ScInN₂ (R3̄m)
functional: WC
conduction-band effective mass: 0.66 m0

SnWTe4 (P3m1)
functional: rev-vdW-DF2
calculated band gap E_g: 0.00 eV

ZnGeN₂ (zinc germanium dinitride) (R3̄m)
functional: PET-OMAD-S+D3(BJ) (machine-learned potential)
wavenumber of the lowest-lying optical phonon at the Brillouin zone centre (negative if imaginary): 114.9 1/cm

chalcopyrite CdGeAs2 (I-42d), +1.5% biaxial strain in the (001) plane
functional: r2SCAN meta-GGA
volume per atom: 25.6 Å³/atom

GeSe (germanium(II) selenide), two-dimensional structure
functional: GGA-PBEsol
conduction band minimum below the vacuum level: 3.44 eV

Ta₂PbS₆ (C2/m)
functional: rev-vdW-DF2
volume per atom: 20.6 Å³/atom

rock-salt CrN (Fm-3m), -3% uniaxial strain along [111]
functional: r2SCAN meta-GGA
remark: not the ground state; doubtful: the average over energy may be far from the value at the Fermi level itself, and can even change the other way
density of states N(E) averaged over approximately E_F ± 0.2 eV: 0.407 states/eV per atom

Mg₅ZnO₆ (P2/m), -1.2% [001] uniaxial strain
functional: GGA-PBE
static relative permittivity: 12.4

Sc₃AlC (Pm3̄m), with the lattice vectors of Ti₃AlC
functional: GGA-PBEsol
wavenumber of the lowest-lying optical phonon at the Brillouin zone centre (negative if imaginary): 180.1 1/cm

TaWS3Se (P3m1)
functional: GGA-PBE
density of states N(E) averaged over approximately E_F ± 0.2 eV: 0.425 states/eV per atom

Hf3CrC2N2 (P4mm), -0.5% biaxial strain in the (001) plane
functional: PET-OMat-S (machine-learned potential)
volume per atom: 11.5 Å³/atom

Ca2SrSnF8 (P4mm)
functional: PBE+D3(BJ)
hole effective mass m_h* harmonically averaged over directions: 1.671 m0

Zr₄Al₂CN (P3̄m1), (0001) biaxial strain, ε = -1.2%
functional: PET-OMAD-S (machine-learned potential)
volume per atom: 16.2 Å³/atom

In₄SbP₃ (P4̄3m)
functional: GGA-PBE
compression modulus: 52 GPa

Mn₃Cu₃SbP₂ (P6̄)
functional: MACE-MPA-0 (machine-learned potential)
remark: not the ground state; without LO-TO splitting
highest Γ-point phonon frequency: 294 1/cm

SbVS4 (P3m1), -2% biaxial strain in the (0001) plane
functional: PBE+D3(BJ)
net spin moment: 0.17 μB/atom

HfZrO₄ (hafnium zirconate) (P4̄m2)
functional: GGA-PBE
calculated band gap E_g: 4.29 eV

alpha-AlF3 (R-3c)
functional: GGA-PBE
volume per atom: 11.7 Å³/atom
experiment: volume 10.92 Å³/atom (diffraction)

SnPbGeSi (Pmm2), -1.5% biaxial strain in the (001) plane
functional: PW91
density of states N(E) averaged over approximately E_F ± 0.4 eV: 0.094 states/eV per atom

FeCl₂ (iron dichloride) (C2/m)
functional: PBE+D2
remark: not the ground state
maximum spin magnetic moment on a single atom: 3.433 Bohr magnetons
experiment: FeCl2 (R-3m): ordered moment 4.5 μB (for Fe, neutron diffraction)

HfV₂TiSi₈ (Cm), (001) biaxial strain, ε = +0.5%
functional: MACE-MPA-0 (machine-learned potential)
E_strain: 0.479 meV per atom
average in-plane stress (σ_xx + σ_yy)/2 (tensile > 0): 1.066 GPa

cubic SrF2 (Fm-3m), +2.4% biaxial strain in the (110) plane
functional: PBE+D3(BJ)
calculated band gap E_g: 6.59 eV

WMo (Cmmm), (001) biaxial strain, ε = -1%
functional: MACE-MPA-0 (machine-learned potential)
E_strain: 5.416 meV per atom
average in-plane stress (σ_xx + σ_yy)/2 (tensile > 0): -5.600 GPa

Mg₂CrMnF₁₀ (P2₁/c)
functional: PBE+U
net spin moment: 0.50 μB/atom

Pb₂ScTaS₆ (C2/m), +1% [100] uniaxial strain
functional: GGA-PBE
calculated band gap E_g: 0.65 eV

In₂AlN₃ (P3m1), ε_biax = +2% in the (0001) plane, all other strains zero
functional: AM05
hole effective mass m_h* harmonically averaged over directions: 0.184 m0

NiSi₂ (nickel disilicide) (I4/mcm), (001) biaxial strain, ε = +2.4%
functional: r2SCAN meta-GGA
volume per atom: 12.6 Å³/atom
experiment: unstrained NiSi2 (Fm-3m): volume 13.17 Å³/atom (diffraction)

MnTe (Cmcm), +1.5% biaxial strain in the (001) plane
functional: CHGNet 0.3.0 (machine-learned potential)
remark: doubtful
E_strain: 2.707 meV per atom
average in-plane stress (σ_xx + σ_yy)/2 (tensile > 0): 1.318 GPa

KLiS₂ (P6₃/mmc)
functional: GGA-PBEsol
lattice constant a: 4.744 angstrom
cell length c: 9.265 angstrom
ρ: 2.026 g/cm3
average distance from each atom to its closest neighbor: 2.569 angstrom

YAl3O6 (R3)
functional: PET-OMat-S (machine-learned potential)
elastic modulus C44: 88.66 GPa

GeSSe, two-dimensional structure
functional: DFT-LDA
formation energy: -0.21 eV per atom

Zn₅Se₂Te₃ (Cm)
functional: Stillinger-Weber (force field)
remark: without LO-TO splitting
highest Γ-point phonon frequency: 315 1/cm